DFT results

Within HSE06@PBE, WO3 [#113] is found to have a calculated Eg^dir of 2.809 eV. Experimentally, WO3 (P21/c) has a smallest direct gap of 3.5 eV (direct optical gap, photoelectrochemical).
Within MS1, AuSbO2 [#166] ((0001) biaxial strain, ε = -1%) (remark: doubtful: the gap is so narrow that the bands may be crossed or inverted) is found to have a calculated Eg^dir of 1.686 eV.
NaNbO3 [#99] was studied in HSE06, where its calculated Eg^dir equals 4.080 eV. Measurements on NaNbO3 (Pbcm) find a smallest direct gap of 4.45 eV (295 K, spectroscopic ellipsometry).
ScAlO3 [#11] was studied in HSE06, where its calculated Eg^dir equals 7.004 eV, its Voigt–Reuss–Hill shear modulus equals 80.17 GPa, its VRH-averaged elastic modulus E equals 206.3 GPa, its VRH Poisson's ratio equals 0.286, its longitudinal acoustic velocity (polycrystalline average) equals 8.913 km/s and its speed of sound (shear waves, polycrystal) equals 4.877 km/s. When ScAlO3 (perovskite, Pnma) is measured, the shear modulus is 140 GPa (isotropic aggregate), the longitudinal speed of sound is 10.08 km/s (isotropic aggregate) and the transverse speed of sound is 5.72 km/s (isotropic aggregate).
Within DD-PBE0, Zn2Al2SiGeO8F2 [#5] is found to have a calculated Eg^dir of 6.695 eV.
PbSn2ZnS4 [#10] (lattice parameters set to PbSn2ZnSe4 values) was studied in HSE06, where its calculated Eg^dir equals 0.596 eV.
Within SG4, Na2AgTlF6 [#146] (at a pressure of 2.5 GPa) is found to have a calculated Eg^dir of 1.123 eV.
SiO2 [Cc] was studied in DD-PBE0, where its calculated Eg^dir equals 10.33 eV. In experiments on SiO2 (P42/mnm), the optical gap is 8.75 eV (single crystal, 290 K, optical absorption threshold).
Within r2SCAN, KIrTe2 [#166] is found to have a calculated Eg^dir of 1.255 eV.
Within HSE06, Hf4IrRh3As4 [P-43m] is found to have a calculated Eg^dir of 0.856 eV.
HfGeO4 [#119] was studied in evGW0@r2SCAN, where its calculated Eg^dir equals 5.999 eV.
Ga7N2P5 [I-4m2] (+2.25% uniaxial strain along [001]) was studied in r2SCAN, where its calculated Eg^dir equals 0.610 eV.
Within vdW-DF-cx, YHfTaO6 [#163] is found to have a calculated Eg^dir of 4.100 eV.
Cs2ZnClI3 [Immm] was studied in r2SCAN0, where its calculated Eg^dir equals 3.916 eV.
C6H20Cl2N2O10 [#15] (at a pressure of 3 GPa) was studied in PBE0-1/3, where its calculated Eg^dir equals 9.721 eV.
InAl4N5 [#44] was studied in PBEsol, where its calculated Eg^dir equals 2.168 eV. In the lab, Al0.8In0.2N (alloy, P63mc) shows a band gap of 4.44 eV (film, in the basal plane, 300 K, spectroscopic ellipsometry).
Ge3S5Se [#146] was studied in sX-LDA, where its calculated Eg^dir equals 1.110 eV.
BeZnHg3Te5 [#6] was studied in evGW0@r2SCAN, where its calculated Eg^dir equals 0.808 eV.
Within WC, ZnHfO3 [#148] (lattice parameters set to ZnTiO3 values) is found to have a calculated Eg^dir of 4.339 eV.
Within PBEsol, Na2InScSe4 [I-4] is found to have a calculated Eg^dir of 2.342 eV.
Within HSE06, RbNaBi2Ti4O12 [#38] is found to have a calculated Eg^dir of 4.128 eV.
Sr4Sn3O10 [I4/mmm] (+1.6% biaxial strain in the (100) plane) was studied in r2SCAN50, where its calculated Eg^dir equals 7.189 eV.
SrPbNb4O12 [#10] was studied in LAK, where its calculated Eg^dir equals 3.584 eV.
pyrochlore In2Si2O7 (at a pressure of 10 GPa) was studied in HSE06, where its calculated Eg^dir equals 4.637 eV.
Within HSE06, SnPtO4 [#65] is found to have a calculated Eg^dir of 1.486 eV.
Within HSE06, YVS4 [#88] is found to have a calculated Eg^dir of 1.355 eV and a harmonic mean of the directional hole effective masses of 1.514 m₀.
AgC6F5 [#63] was studied in PBE0, where its calculated Eg^dir equals 5.425 eV.
C6H6IP [#11] was studied in HLE16, where its calculated Eg^dir equals 3.317 eV.
CuGa2PS2 [I-4m2] was studied in AM05, where its calculated Eg^dir equals 0.495 eV.
Cu2CdHfSe2Te2 [#42] (lattice parameters set to Cu2CdTiSe2Te2 values) was studied in PBEsol, where its calculated Eg^dir equals 0.804 eV.
Within r2SCAN, LaTlS2 [R-3m] is found to have a calculated Eg^dir of 2.915 eV.
Within r2SCANh, Cd3ZnSTe3 [R3m] is found to have a calculated Eg^dir of 1.226 eV and a median photon energy of the optical transitions of 5.384 eV.